First-principles data

## cubic titanium diphosphate in No. 205
r2SCAN+U results
theoretical Eg: 3.37 eV

## Cs2NaYBr6 in I4/m
HSE06 results
theoretical Eg: 5.51 eV

## Li5B6C6 in P-31m
r2SCAN results
theoretical Eg: 0.00 eV

## CsKAgNbS4 in C2/c
HSE06 results
theoretical Eg: 3.14 eV

## Ca8Sn2Te9 in No. 166
HSE06 results
theoretical Eg: 0.00 eV

## ZnNiP2S6 in No. 4
HSE06 results
theoretical Eg: 2.75 eV

## SrZrTeO6 in P312
HSE06 results
theoretical Eg: 4.55 eV

## Na4Sn3GeP4 in No. 160
r2SCAN+rVV10 results
theoretical Eg: 0.72 eV

## GdAg8Hg15CdGa7S32 in No. 1
HSE06 results
theoretical Eg: 1.29 eV

## Ba2Zr7O16 in No. 176
r2SCAN results
theoretical Eg: 4.18 eV

## Ir4Si9 in No. 87
HSE06 results
theoretical Eg: 0.00 eV

## scandium oxysulphide in No. 194
r2SCAN results
theoretical Eg: 2.36 eV

## MgGa2GeP4 in No. 121
HSE06 results
theoretical Eg: 2.21 eV

## CaAg2Sn2Cl8 in No. 34
HSE06 results
theoretical Eg: 3.25 eV

## vacancy-ordered double perovskite rubidium hexaiodoplatinate(IV)
HSE06 with spin-orbit coupling results
theoretical Eg: 1.07 eV
observed: band gap 1.33 eV (powder)

## RaCu2ThS4 in No. 8
HSE06 results
theoretical Eg: 2.33 eV

## BaLaNi4In4 in P2/m
PBEsol results
theoretical Eg: 0.00 eV

## Ga2SiO5 in No. 58
HSE06 results
theoretical Eg: 5.16 eV

## distrontium iridium tetroxide in No. 64
SCAN results
theoretical Eg: 0.30 eV
observed: Sr2IrO4 (I41/acd): band gap 0.62 eV (charge gap, approximate)

## Li8TlPb2BiO12 in No. 3
G0W0 with spin-orbit coupling results
theoretical Eg: 2.40 eV

## CsSrDySe3 in No. 14
r2SCAN results
remark: 4f levels left out
theoretical Eg: 2.54 eV

## BeCo23O24 in P1
HSE06 results
theoretical Eg: 2.31 eV

## Ba3Ge4Se in No. 140
HSE06 results
theoretical Eg: 0.83 eV

## AgCu2AsS4 in I-4
HSE06+D3 results
theoretical Eg: 1.29 eV